rhombohedral ordered CoPSe0.75S0.25 (R3) was studied in PBEsol+U, where its CBM effective mass equals 2.52 m₀.
Within r2SCAN, triclinic HfSe2BrCl (P1) (remark: doubtful: it includes the strain energy of another functional's geometry) is found to have a formation energy from the elements of -1.40 eV/atom.
Within PBEsol+SOC, tetragonal CaAl2S4 (calcium thioaluminate) (I422) is found to have an arithmetic mean of the Voigt and Reuss shear moduli of 25.71 GPa, a VRH Young's modulus of 64.49 GPa, an elastic tensor component C11 of 60.30 GPa, an elastic tensor component C12 of 31.39 GPa and an elastic tensor component C13 of 20.45 GPa.
rhombohedral Sb4GaPAs4 (R3m) was studied in HSE06, where its calculated E_gap equals 0.00 eV.
Ga2AlN2As (Cm) was studied in HSE06, where its volume equals 14.1 Å^3/atom.
Sr2Se3 (I41md) (at 4 GPa) was studied in PBEsol (remark: without LO-TO splitting), where its highest Γ-point phonon frequency equals 228 1/cm.
Within rev-vdW-DF2, 3R-molybdenum disulphide (R3m) (+3% uniaxial strain along [11-20], other dimensions held) is found to have an average nearest-neighbor distance ⟨d_NN⟩ of 2.408 angstrom, a minimum first-shell coordination distance d_min of Mo of 2.407 angstrom and a d_max from Mo to its first coordination shell of 2.429 angstrom.
rhombohedral SrIrCuZn (R3m) was studied in PBEsol (remark: without LO-TO splitting), where its highest Γ-point phonon frequency equals 245 1/cm.
Within PBEsol, cubic Ba2ZnSeO6 (Fm-3m) is found to have a lowest zone-center optical phonon frequency (negative if imaginary) of 132.4 1/cm.
quaternary Heusler MnCoNiSn (F-43m) (+0.5% biaxial strain in the (001) plane) was studied in HISS, where its electronic DOS in a window of about ±0.2 eV centered on the Fermi energy equals 0.172 states/eV per atom, its spin polarization around the Fermi energy equals 33.40 %, its maximum local spin moment equals 4.262 μ_B, its energy relative to the unstrained structure equals 0.365 meV per atom and its mean in-plane stress (negative in compression) equals 0.800 GPa.
W2TaB2 (P4/mbm) was studied in LAK, where its electronic DOS in a window of about ±0.2 eV centered on the Fermi energy equals 0.432 states/eV per atom.
cubic SrLaZnIn (F-43m) was studied in PBEsol, where its ρ(300 K) equals 75.5 micro-ohm cm.
Within CHGNet 0.3.0 (machine-learned potential), trigonal ordered Sn0.125Si0.875 (P3m1) (-2.4% uniaxial strain along [1-100]) is found to have an energy relative to the unstrained structure of 1.930 meV per atom and an applied uniaxial stress (σ > 0 for tension) of -1.303 GPa.
tetragonal Hf3TiCN3 (P4mm) was studied in r2SCAN+SOC, where its electronic DOS in a window of about ±0.2 eV centered on the Fermi energy equals 0.309 states/eV per atom.
A15 Mo3Ir was studied in r2SCAN, where its electronic DOS in a window of about ±0.2 eV centered on the Fermi energy equals 1.136 states/eV per atom, its arithmetic mean of the Voigt and Reuss shear moduli equals 118.4 GPa, its VRH Young's modulus equals 314.0 GPa, its elastic tensor component C11 equals 539.4 GPa, its elastic tensor component C12 equals 182.1 GPa and its elastic tensor component C44 equals 89.34 GPa.
monoclinic CrAu4 (C2/m) (+4.5% biaxial strain in the (001) plane, other dimensions held) was studied in PBEsol, where its electronic DOS in a window of about ±0.4 eV centered on the Fermi energy equals 0.494 states/eV per atom, its Γ-point frequency of the computational cell's topmost phonon branch equals 157.6 1/cm, its maximum local spin moment equals 3.718 μ_B, its energy relative to the unstrained structure equals 61.47 meV per atom and its mean in-plane stress (negative in compression) equals 11.75 GPa. Experimentally, unstrained CrAu4 (Au4X structure, I4/m) has an ordered moment of 3.2 μB (for Cr, literature magnetic measurement).